Simulation summary

We ran LDA on an Y<sub>2</sub>C electride(11-20) slab [#166] (3.6 Å thick layer) (remark: doubtful: it includes the strain energy of another functional's geometry) and found that its surface energy is 1.3 J/m^2. We ran HSE06@PBE on Al<sub>2</sub>InPAs<sub>2</sub> [#8] and found that its theoretical energy band gap is 1.9 eV. When B1 AgCl is calculated with HSE06, the theoretical energy band gap is 2.4 eV. In experiments on it, the band gap is 3.0 eV. When C replacing N (site 1 of 3) in InAlSc<sub>4</sub>N<sub>6</sub> [#5] (substituted fraction x = 1/24) is calculated with r2SCAN (remark: doubtful: it includes the strain energy of another functional's geometry), the ΔE<sub>sub</sub> is 4.1 eV.